## Sc$_{3}$As$_{2}$S (P$\bar{3}$m1, No. 164)
PBEsol results
remark: without LO-TO splitting
highest zone-center phonon frequency: 305 cm⁻¹

## Nb2Ru (I4/mmm)
PET-OMAD-S (machine-learned potential) results
volume: 16.2 Å³ per atom

## Sr$_{2}$CuO$_{3}$ (Immm, No. 71), +1.2% biaxial strain in the (001) plane
PBEsol results
volume: 14.4 Å³ per atom
lab value: unstrained Sr2CuO3 (Immm): volume = 14.54 Å³/atom (diffraction)

## HfTiN$_{2}$O (I4mm, No. 107)
SevenNet-0 (machine-learned potential) results
formation energy: -2.08 eV per atom

## Ba$_{2}$AuP (Fm$\bar{3}$m, No. 225), +0.75% biaxial strain in the (111) plane
r2SCAN results
energy relative to the unstrained cell: 0.734 meV/atom
mean in-plane stress, positive in tension: 0.509 GPa

## Pb$_{2}$ZnI$_{6}$ (P$\bar{3}$1m, No. 162)
HSE06+D3 results
remark: without LO-TO splitting
highest zone-center phonon frequency: 125 cm⁻¹

## Zr$_{2}$S$_{3}$Se (Pm, No. 6)
rVV10 results
volume: 23.9 Å³ per atom

## TaPt$_{2}$Cu (I4/mmm, No. 139)
HISS results
calculated band gap: 0.00 eV

## CdIn2SiN4 (I-42m)
HSE06 results
volume: 13.5 Å³ per atom

## Zn$_{2}$CdAl$_{2}$Se$_{6}$ (P1, No. 1)
r2SCAN results
calculated band gap: 2.18 eV

## CsYSnCl$_{6}$ (P312, No. 149), -1.5% biaxial strain in the (0001) plane
HSE06 results
calculated band gap: 4.83 eV

## In$_{2}$GaBAs$_{4}$ (Pmm2, No. 25)
PBEsol+D4 results
bulk modulus: 72 GPa

## WRe$_{2}$O$_{8}$ (P$\bar{3}$m1, No. 164)
LDA results
calculated band gap: 0.00 eV

## TaRh$_{2}$Al (P4/mmm, No. 123)
LDA results
bulk modulus: 248 GPa

## B-Ta$_{2}$O$_{5}$
HLE16 results
calculated smallest direct gap: 3.088 eV
lab value: Ta2O5 (Amm2): band gap = 4.0 eV (powder, diffuse reflectance)

## Sc$_{4}$S (R$\bar{3}$m, No. 166), at 0.5 GPa
r2SCAN results
remark: without LO-TO splitting
highest zone-center phonon frequency: 345 cm⁻¹

## La2YHf (Pmmm)
HSE06 results
density of states within about 0.2 eV of the Fermi level: 0.734 states/eV per atom
mean Fermi velocity: 4.263 10⁵ m/s

## Lu$_{2}$BiSbO$_{6}$ (R3, No. 146), +0.5% biaxial strain in the (0001) plane
PBEsol results
lattice constant a: 5.994 Å
lattice constant c: 14.92 Å
density: 8.332 g/cm³
mean distance to the nearest neighbour: 2.111 Å
shortest distance from Sb to its first shell of neighbours: 2.057 Å
longest distance from Sb to its first shell of neighbours: 2.057 Å

## ZnGeAsSb (Cc, No. 9)
r2SCAN results
formation energy: -0.13 eV per atom

## CaIn$_{2}$SnO$_{6}$ (R3, No. 146), at 6 GPa
HISS results
remark: without LO-TO splitting
highest zone-center phonon frequency: 690 cm⁻¹

## Mg$_{2}$TiCd (P4/mmm, No. 123)
MACE-MPA-0 (machine-learned potential) results
remark: not the ground state
bulk modulus: 60 GPa

## ZnAsS$_{3}$ (C2/m, No. 12), +1.5% biaxial strain in the (001) plane
DD-r2SCANH results
calculated smallest direct gap: 3.136 eV

## Bi8PdRh3 (C2/m)
r2SCAN results
mean distance from Pd to its 8 nearest neighbours: 2.931 Å
mean distance from Rh to its 8 nearest neighbours: 2.901 Å

## SrSn$_{2}$Ge$_{2}$ (P$\bar{3}$m1, No. 164)
SG4 results
formation energy: -0.31 eV per atom

## CuVO$_{3}$ (Cm, No. 8)
PBEsol results
lowest optical phonon at the zone centre (negative if imaginary): 101.9 cm⁻¹

## TiVMo$_{6}$ (P4/mmm, No. 123)
PBEsol results
remark: without LO-TO splitting
highest zone-center phonon frequency: 306 cm⁻¹

## InBSb2 (P-4m2), -1.6% uniaxial strain along [001]
PBEsol results
volume: 25.2 Å³ per atom

## FeB-type TiSi, +1% biaxial strain in the (001) plane
MACE-MPA-0 (machine-learned potential) results
energy relative to the unstrained cell: 2.775 meV/atom
mean in-plane stress, positive in tension: 2.963 GPa

## Ga$_{2}$Al$_{2}$BP$_{5}$ (R3m, No. 160), +1% biaxial strain in the (10-10) plane
PBEsol results
calculated smallest direct gap: 0.746 eV

## AgZn$_{3}$InSe$_{5}$ (P1, No. 1)
MACE-MPA-0 (machine-learned potential) results
lowest optical phonon at the zone centre (negative if imaginary): 36.50 cm⁻¹

## HfSeTe (P3m1, No. 156), at 1.5 GPa
LDA results
density of states within about 0.2 eV of the Fermi level: 0.220 states/eV per atom
mean Fermi velocity: 3.771 10⁵ m/s

## La$_{2}$W$_{4}$SiGe$_{3}$C$_{2}$ (I4mm, No. 107), -0.8% uniaxial strain along [110]
PBEsol results
volume: 16.4 Å³ per atom